Computed values

Si (C2/m) | LDA | lowest Γ-point phonon frequency excluding acoustic modes (imaginary reported as negative) 76.67 cm-1
Ag₂HgSiS₂Se₂ (Fmm2, No. 42) | SevenNet-0+D3(BJ) (machine-learned potential) | lowest Γ-point phonon frequency excluding acoustic modes (imaginary reported as negative) 16.10 cm-1
KSrCO₃F (P6̄m2, No. 187), -2% (0001) biaxial strain | GGA-PBEsol | lowest Γ-point phonon frequency excluding acoustic modes (imaginary reported as negative) 78.16 cm-1 | ε∞ (isotropic average) 2.402 | directionally averaged long-wavelength refractive index 1.550 | signed birefringence (nε − nω) -0.124 [measured: unstrained KSrCO3F (P-6m2): size of the birefringence 0.1049 (at 1064 nm, refractive indices measured at five wavelengths)]
C₄H₁₁NO₂Se (Pmn2₁, No. 31) | rVV10 | lowest Γ-point phonon frequency excluding acoustic modes (imaginary reported as negative) 29.06 cm-1
InB₅AsSb₅ (P3m1, No. 156) | SevenNet-l3i5 (machine-learned potential) | lowest Γ-point phonon frequency excluding acoustic modes (imaginary reported as negative) 34.39 cm-1
BaSrMgGa2P4 (Cm) | SevenNet-l3i5 (machine-learned potential) | lowest Γ-point phonon frequency excluding acoustic modes (imaginary reported as negative) 58.12 cm-1
MoRhNiAg (P4mm) | PET-OMat-S (machine-learned potential) | lowest Γ-point phonon frequency excluding acoustic modes (imaginary reported as negative) 99.64 cm-1
Y₂NiZn₃ (Pmm2, No. 25) | MACE-MPA-0 (machine-learned potential) | lowest Γ-point phonon frequency excluding acoustic modes (imaginary reported as negative) 68.76 cm-1
Gd₄PtHg₂Ga (Pmmm, No. 47), -1.5% [010] uniaxial strain | r²SCAN | lowest Γ-point phonon frequency excluding acoustic modes (imaginary reported as negative) 12.37 cm-1
alpha-arsenic, +1.2% (0001) biaxial strain | PET-OMat-S+D3(BJ) (machine-learned potential) | lowest Γ-point phonon frequency excluding acoustic modes (imaginary reported as negative) 165.8 cm-1
Ta₂Ni₃ (P4/nmm, No. 129) | EAM (force field) (remark: doubtful: it relaxed to a cell whose proportions differ from the given one's by over 8%) | lowest Γ-point phonon frequency excluding acoustic modes (imaginary reported as negative) 45.97 cm-1
rubidium thioarsenate (Rb₃AsS₄) (I4̄3m, No. 217) | PET-MAD-S 1.6 (machine-learned potential) | lowest Γ-point phonon frequency excluding acoustic modes (imaginary reported as negative) 46.55 cm-1
Ni₃AgCu₂Al₂ (R3m, No. 160) | MACE-MPA-0 (machine-learned potential) | lowest Γ-point phonon frequency excluding acoustic modes (imaginary reported as negative) 75.38 cm-1
Sr₂La₂CuAgO₈ (Amm2, No. 38) | MACE-MPA-0 (machine-learned potential) | lowest Γ-point phonon frequency excluding acoustic modes (imaginary reported as negative) -106.9 cm-1
TaAuGa₂ (P4/mmm, No. 123) | PET-OMat-S (machine-learned potential) | lowest Γ-point phonon frequency excluding acoustic modes (imaginary reported as negative) 64.42 cm-1
butter of arsenic (AsCl₃) (R3̄, No. 148), P = 8 GPa | LDA (remark: doubtful: this method may have relaxed the cell to another structure than the given one) | lowest Γ-point phonon frequency excluding acoustic modes (imaginary reported as negative) 80.94 cm-1
Ni₃CoInBi (P6̄m2, No. 187) | HSE | lowest Γ-point phonon frequency excluding acoustic modes (imaginary reported as negative) 41.04 cm-1
Hg₇Se₅Te₂ (R3m, No. 160) | PET-OMAD-S (machine-learned potential) | lowest Γ-point phonon frequency excluding acoustic modes (imaginary reported as negative) 11.61 cm-1
Ta₅Au (C2/m, No. 12) | PET-MAD-S 1.6 (machine-learned potential) | lowest Γ-point phonon frequency excluding acoustic modes (imaginary reported as negative) 84.85 cm-1
PtRuGeSi (Pm, No. 6) | SevenNet-0 (machine-learned potential) (remark: doubtful: it relaxed to a cell whose proportions differ from the given one's by over 8%) | lowest Γ-point phonon frequency excluding acoustic modes (imaginary reported as negative) 53.04 cm-1
Ga₆AlN₂P₅ (Cm, No. 8) | PET-OMat-S (machine-learned potential) | lowest Γ-point phonon frequency excluding acoustic modes (imaginary reported as negative) 79.75 cm-1
Zr₂Pd₂InAs (I4̄2d, No. 122) | PET-OMAD-S (machine-learned potential) | lowest Γ-point phonon frequency excluding acoustic modes (imaginary reported as negative) 90.20 cm-1
Ru₂RhNiAl₄ (P4mm, No. 99) | GGA-PBEsol | lowest Γ-point phonon frequency excluding acoustic modes (imaginary reported as negative) 98.56 cm-1
Hf₃Pd (Pm3̄n, No. 223) | GGA-PBEsol | lowest Γ-point phonon frequency excluding acoustic modes (imaginary reported as negative) 75.63 cm-1
Al₂Ga₂SnO₈ (C2/m, No. 12) | MACE-MPA-0 (machine-learned potential) | lowest Γ-point phonon frequency excluding acoustic modes (imaginary reported as negative) 122.1 cm-1
In₆PAs₅ (R3, No. 146) | GFN1-xTB (tight binding) | lowest Γ-point phonon frequency excluding acoustic modes (imaginary reported as negative) 20.33 cm-1
HgSbAs (P3m1) | r²SCAN | lowest Γ-point phonon frequency excluding acoustic modes (imaginary reported as negative) 46.04 cm-1
Sr₃VN₃ (Cmcm, No. 63) | SevenNet-0+D3(BJ) (machine-learned potential) | lowest Γ-point phonon frequency excluding acoustic modes (imaginary reported as negative) 29.29 cm-1
half-Heusler HfPtPb | AM05 | lowest Γ-point phonon frequency excluding acoustic modes (imaginary reported as negative) 130.8 cm-1
Ti3Ru2Pt (P4/mmm) | MACE-MPA-0 (machine-learned potential) | lowest Γ-point phonon frequency excluding acoustic modes (imaginary reported as negative) 71.48 cm-1
Pb₄ZnSe₄Te (P3m1, No. 156) | GFN1-xTB (tight binding) | lowest Γ-point phonon frequency excluding acoustic modes (imaginary reported as negative) 24.59 cm-1
BaRh₂S₆ (P3̄1m, No. 162) | PET-OMAD-S (machine-learned potential) | lowest Γ-point phonon frequency excluding acoustic modes (imaginary reported as negative) -51.24 cm-1